DFT results

We ran r2SCAN+rVV10 on MgHg2CdSe4 (I-42m, No. 121) and found that its volume is 28.1 A^3/atom.
We ran r2SCAN meta-GGA on Mn2Co5SiB2 (P4/mbm, No. 127) and found that its volume is 9.8 A^3/atom.
We ran r2SCAN+rVV10 on AgZn2AlS4 (I-42m, No. 121) and found that its volume is 20.1 A^3/atom.
We ran vdW-DF-cx on palladium ditelluride (P-3m1, No. 164) and found that its volume is 24.1 A^3/atom. Experiment gives it a volume of 23.90 Å³/atom (113 K, diffraction).